L12 Ni$_3$Mn, (111)-plane biaxial strain: +1% | WC | density of states within about 0.2 eV of the Fermi level 1.038 states/eV per atom | spin polarisation near the Fermi level 6.48 % | largest spin moment on one atom 3.040 μB [observed: unstrained Ni3Mn (Pm-3m): ordered moment = 3.5 μB (for Mn, neutron diffraction)]
CsCl-type TiRu | DFT-PBE | density 8.471 g/cm³ | mean distance to the nearest neighbour 2.667 Å | lattice constant a 3.079 Å | mean distance from the Ti site to its 8 nearest neighbours 2.667 Å [observed: a = 3.06 Å]